r2SCAN meta-GGA gives YCo2B2 (Fddd) a magnetic moment per atom of 0.00 μB/atom.
HSEsol gives Rb2GaH3 (P-3m1, no. 164) a formation energy of -0.20 eV atom⁻¹.
r²SCAN+D4 predicts that yttrium oxide chloride (R-3m, no. 166) (orbitals: Cl O Y) has an exfoliation energy of 9.8 meV/Å², a Cl s-projected share of the highest occupied states of the isolated monolayer of 0.0 %, a Cl p contribution to the monolayer valence band maximum of 36 %, an O s-projected share of the highest occupied states of the isolated monolayer of 0.0 %, an O p contribution to the monolayer valence band maximum of 60 % and an Y s-projected share of the highest occupied states of the isolated monolayer of 0.0 %.
r²SCAN+U gives CoFeCrO4 (Imma, no. 74) an average volume per atom of 10.4 Å3/atom.
In the lab, CrF2 (P21/c) shows a formation enthalpy of -2.694 eV/atom (298 K). r²SCAN+U+rVV10 gives chromous fluoride (P21/c, no. 14) a formation energy of -2.68 eV atom⁻¹.
r²SCAN+rVV10 gives Ba2ZrS6 (P42/nmc, no. 137) a volumetric mass density of 4.23 g/cm^3, a decomposition energy ΔEd (compound minus competing phases) of 43 meV/atom and an energy of cohesion of 4.96 eV atom⁻¹.
DFT (PBE) gives MgCo2Sn (Fm-3m, no. 225) a largest local moment of 0.51 μB, a saturation magnetisation μ_0M_s of 0.00 T, a magnitude of the spin polarization at the Fermi level of 0.0 % and an E(lowest non-FM order) − E(FM) of -13 meV per magnetic atom.
r²SCAN+U gives CoMn2F6 (P2/m) a formation energy of -2.70 eV atom⁻¹.
In experiments on ZnAl2S4 (Fd-3m), the volume is 17.88 Å³/atom (diffraction). r2SCAN meta-GGA gives α-zinc aluminum sulfide an average volume per atom of 17.9 Å3/atom.
r²SCAN+rVV10 predicts that Ta3SI7 (P-3m1, no. 164) has a formation energy of -0.65 eV atom⁻¹.
DFT (PBE) gives SrGd2Mg2 (I4/mmm) a largest local moment of 7.19 μB, a saturation magnetisation μ_0M_s of 0.00 T, a magnitude of the spin polarization at the Fermi level of 0.0 % and an E(lowest non-FM order) − E(FM) of -28 meV per magnetic atom.
DD-r²SCANH with spin-orbit coupling predicts that Sr2GeP4 (I-42d) has a theoretical band gap of 1.41 eV.
DD-r²SCANH gives potassium metasilicate (Cmcm, no. 63) a DD-r2SCANH minimum direct gap minus fundamental gap of 0.11 eV.
In the lab, TlI (Cmcm) shows a formation enthalpy of -123.8 kJ/mol (298 K). r²SCAN+rVV10 predicts that thallium monoiodide (I41/a, no. 88) has a formation energy of -0.69 eV atom⁻¹.
HSE06 hybrid DFT gives CuBeGaSe3 (Cm, no. 8) a theoretical min. direct gap of 1.79 eV, a volumetric mass density of 5.16 g/cm^3 and a decomposition energy ΔEd (compound minus competing phases) of 28 meV/atom.
Measurements on KN3 (body-centred tetragonal, I4/mcm) find a density of 2.04 g/cm³. r²SCAN+rVV10 predicts that potassium azide (R-3m, no. 166) has a volumetric mass density of 2.10 g/cm^3, a decomposition energy ΔEd (compound minus competing phases) of 60 meV/atom and an energy of cohesion of 4.01 eV atom⁻¹.